Computed values

Compound; Space group; Case; lab value; Method; Remark; Result
TiZrIn; P63/mmc; -; -; DFT (PBEsol); -; ρ(300 K) 54 μΩ·cm
YCuOSe; P4/nmm; 2.5 GPa; YCuOSe (P4/nmm) at ambient pressure: optical gap = 2.58 eV (polycrystal, bulk); DFT (r2SCAN); -; calculated direct band gap 1.898 eV
SnSiGe5C; Pm; -; -; hybrid DFT (HSE06); -; formation energy 0.4 eV/atom
ordered Ga0.5Al0.5N; P-4m2; 10 GPa; -; mBJ; -; calculated direct band gap 4.133 eV
α-Li2O; -; ε_[001] = +1.5%, uniaxial; unstrained Li2O (antifluorite, Fm-3m): highest zone-centre phonon = 520 cm⁻¹ (powder, Raman spectroscopy); DFT (PBEsol); without LO-TO splitting; ω_max(Γ) 536 cm-1
RbHI2; I4/mcm; -; -; rSCAN; -; volume 38 Å^3/atom
Rb2CrF5; P4/mmm; under biaxial strain of +4.5% in the (001) plane; -; PBEsol+U; -; total magnetic moment per atom 0.0 Bohr magnetons per atom
LaInSi2; P-3m1; -; -; optPBE-vdW; -; formation energy -0.4 eV/atom
Mg2Cu2SnSb; P-4m2; -; -; DFT (LDA); -; volume 19 Å^3/atom
Cd2Mg2SeTe3; R3m; -; -; PET-OMAD-S (machine-learned potential); -; bulk modulus K 39 GPa
TiWS2Te2; P-6m2; -; -; vdW-DF-C09; doubtful: it includes the strain energy of another functional's geometry; formation energy -0.7 eV/atom
Pb2CGe; P3m1; -; -; hybrid DFT (HSE06); -; formation energy 1.1 eV/atom
Zr6PtAl2; P-62m; -; -; DFT (r2SCAN); -; "calculated density 6.991 g cm⁻³; mean nearest-neighbour distance 2.861 Å; lattice constant a 8.007 Å; lattice parameter c 3.407 Å; average first-shell bond length around the Zr site 3.171 Å"
CsAuS2; P4/mbm; -; -; PET-MAD-S 1.6+D3(BJ) (machine-learned potential); -; "Voigt–Reuss–Hill shear modulus 14.93 GPa; VRH Young's modulus 38.48 GPa; c11 38.99 GPa; c12 19.02 GPa; c13 14.18 GPa; c33 127.1 GPa"
Pd3Au3Cu3In2Sn; P-1; -; -; DFT (r2SCAN); -; "DOS within ~0.4 eV of EF 0.366 states/eV per atom; mixing enthalpy with respect to Pmmm PdAuCuIn and Pmmm PdAuCuSn 0.134 meV atom⁻¹"
RhPdZn2; P4/mmm; -; -; hybrid DFT (HSE06); doubtful: it includes the strain energy of another functional's geometry; formation energy -0.7 eV/atom
RbScO2; P4/nmm; -; -; vdW-DF-cx; -; formation energy -3.0 eV/atom
Al2BP3; Imm2; under biaxial strain of +0.75% in the (001) plane; -; DFT (PBEsol); -; "strain-induced change in total energy 1.017 meV atom⁻¹; average of the two in-plane principal stresses (tension taken as positive) 1.272 GPa"
Zr5Zn; P-62m; -; -; DFT (PBEsol); -; "DOS within ~0.2 eV of EF 0.971 states/eV per atom; Voigt–Reuss–Hill shear modulus 42.38 GPa; VRH Young's modulus 111.0 GPa; c11 151.9 GPa; c12 61.03 GPa; c13 70.72 GPa"
CaYSeS; R3m; sheared by +2.4% between the [0001] and [1-100] axes; -; DFT (r2SCAN); -; "mean nearest-neighbour distance 2.795 Å; minimum first-shell distance around Se 2.860 Å; longest Se–neighbour distance in the first coordination sphere 2.946 Å"
Ti4NiAg; P4/mmm; -; -; PET-OMat-S (machine-learned potential); -; formation energy -0.2 eV/atom
AlAsO4; P2/c; -; -; DFT (PBEsol); without LO-TO splitting; ω_max(Γ) 809 cm-1
HfIr2B2; I4/mmm; -; -; MACE-MPA-0 (machine-learned potential); -; min. optical phonon freq. at Γ (imag. as negative) 94.59 cm-1
Hf3SSe2Te3; P3m1; -; -; rVV10; -; "c33 41.77 GPa; c44 11.35 GPa; Poisson's ratio (Voigt–Reuss–Hill average) 0.240"